CoAl (cobalt aluminide) (R-3m), (0001)-plane biaxial strain: +0.5% by LDA -> density of states within about 0.2 eV of the Fermi energy 0.918 states/eV per atom, Fermi velocity averaged over the Fermi surface 2.553 10⁵ m/s, spin polarization near E_F -39.38 %, largest single-site spin moment (m_max) 1.253 μ_B
AlTa3C2 (P63/mmc), -1.5% [0001] uniaxial strain by r²SCAN -> density of states within about 0.4 eV of the Fermi energy 0.186 states/eV per atom, energy difference ΔE with respect to the unstrained lattice 3.387 meV atom⁻¹, longitudinal stress in uniaxial tension (+) or compression (−) -5.318 GPa
beta-HGaO2 (Pmn21) by PBEsol -> volume 7.8 Å3/atom [measured: HGaO2 (Pnma): volume = 8.19 Å³/atom (diffraction)]
SnGe2Si2 (Cm), +0.5% biaxial strain in the (001) plane by SevenNet-0 (machine-learned potential) -> volume 24.5 Å3/atom
Au3In4Sn2 (P-3m1), +1.5% uniaxial strain along [0001] by r²SCAN -> ⟨ε_⊥⟩ -0.532 %
cubic perovskite cesium tin tribromide by HSE06@PBE -> theoretical min. direct gap 0.785 eV
SnInSc6C2 (Fm-3m), -2% [110] uniaxial strain by PBE -> volume 18.4 Å3/atom
HgSO4 (F-43m) by HSE06 -> theoretical band gap 3.68 eV [measured: HgSO4 (Pmn21): band gap = 4.13 eV (298 K, UV-Vis-NIR transmittance)]
Ti2WHfSi4 (Pm), +1% [010] uniaxial strain by PBEsol -> maximum distance from Si to its first-shell neighbors 2.801 Å, ⟨ε_⊥⟩ -0.335 %
NiMnCoFe3 (P4mm) by optB88-vdW (remark: doubtful) -> net magnetization 0.86 μB/atom
CaAl2HfO6 (Imm2), +2.4% uniaxial strain along [100] by HSE06@PBE -> theoretical band gap 6.00 eV
ReMo3Eu2 (P63/mmc) by PBE+U -> lattice parameter a 5.631 Å, c-axis lattice parameter 8.858 Å
NiPtGeSi (P21), -2.25% [100] uniaxial strain, lateral dimensions fixed by PBE -> density of states within about 0.2 eV of the Fermi energy 0.430 states/eV per atom, energy difference ΔE with respect to the unstrained lattice 5.195 meV atom⁻¹, longitudinal stress in uniaxial tension (+) or compression (−) -5.044 GPa
Zn5HgTe6 (Cm) by Stillinger-Weber (force field) -> volume 29.2 Å3/atom
ordered PtGe0.375Si0.625 (Pm), (001)-plane biaxial strain: -0.5% by PBE -> density of states within about 0.4 eV of the Fermi energy 0.252 states/eV per atom
V2Ti2HfN5 (R3m) by PBE (remark: doubtful) -> density of states within about 0.2 eV of the Fermi energy 0.593 states/eV per atom
TiCrCN (Cm), (001)-plane biaxial strain: -1.2% by PBEsol -> lattice parameter a 5.001 Å, b 2.955 Å, c-axis lattice parameter 5.067 Å, theoretical density 5.928 g/cm^3, average nearest-neighbor distance 2.038 Å, distance from titanium to the closest atom in its first coordination shell 2.071 Å
Al2CoTi (R3m) by EAM (force field) (remark: doubtful: it relaxed to a cell whose proportions differ from the given one's by over 8%) -> polycrystalline shear modulus in the Voigt-Reuss-Hill approximation 38.13 GPa, VRH-averaged elastic modulus E 100.3 GPa, C11 159.8 GPa, C12 73.02 GPa, C13 53.00 GPa, C33 144.1 GPa
MoTi3Si4 (Pm), +1% [010] uniaxial strain by PBE -> density of states within about 0.2 eV of the Fermi energy 0.628 states/eV per atom, energy difference ΔE with respect to the unstrained lattice 0.792 meV atom⁻¹, longitudinal stress in uniaxial tension (+) or compression (−) 1.638 GPa
Pb4AuNi (I422) by MACE-MPA-0 (machine-learned potential) (remark: without LO-TO splitting) -> highest-frequency Γ mode without LO–TO splitting 111 1/cm
GaAlN2 (Cm) by PBEsol -> lattice parameter a 16.34 Å, b 3.146 Å, c-axis lattice parameter 5.094 Å, theoretical density 4.745 g/cm^3, average nearest-neighbor distance 1.904 Å, conventional unit-cell parameter β 90.00 deg
rock salt gadolinium mononitride, pressurized to 12 GPa by PBEsol -> lattice parameter a 4.818 Å, theoretical density 10.17 g/cm^3, average nearest-neighbor distance 2.409 Å, distance from gadolinium to the closest atom in its first coordination shell 2.409 Å, maximum distance from Gd to its first-shell neighbors 2.409 Å, change in cell volume -6.349 % [measured: GdN (B1, Fm-3m) at ambient pressure: a = 4.988 Å; GdN (cubic, Fm-3m) at ambient pressure: density = 9.14 g/cm³]
Ti2NF2Cl (Pmmm) by SevenNet-0 (machine-learned potential) -> bulk elastic modulus 124 GPa
Pt3Se4Te2 (C2/m), pressurized to 1.5 GPa by r²SCAN -> theoretical band gap 0.00 eV
NiCo2Fe3 (P2/m) by MEAM (force field) -> bulk elastic modulus 203 GPa
GaBNAs (P3m1) by r²SCAN+rVV10 -> volume 14.1 Å3/atom
ordered In0.75Al0.25P0.75As0.25 (P3m1) by PBEsol -> volume 24.7 Å3/atom
NaCl-type mercuric sulfide by PBEsol -> density of states within about 0.2 eV of the Fermi energy 0.456 states/eV per atom, Fermi velocity averaged over the Fermi surface 5.735 10⁵ m/s
InAu (Cm) by PBEsol -> E_f -0.08 eV/atom [measured: InAu (phase not stated): formation enthalpy = -10.8 kcal/mol (298.15 K)]
As4SSe3I4 (Pm) by LDA -> theoretical band gap 0.91 eV
L12 Ni3Ge by revTPSS -> Fermi velocity averaged over the Fermi surface 1.616 10⁵ m/s
V4C3N (Pm-3m) by r²SCAN -> volume 8.9 Å3/atom